Calculated properties

[r2SCAN] erbium ruthenate pyrochlore: average volume per atom = 11.6 Å^3/atom; vs experimental value: volume 11.73 Å³/atom (diffraction)
[r2SCAN] SrNb2O4 [Pbcm]: hole polaron coupling constant (Froehlich alpha) = 0.692, hole-polaron binding energy Eb = 32 meV, hole polaron effective mass = 0.73 mₑ, average energy of the polar longitudinal-optic modes = 45 meV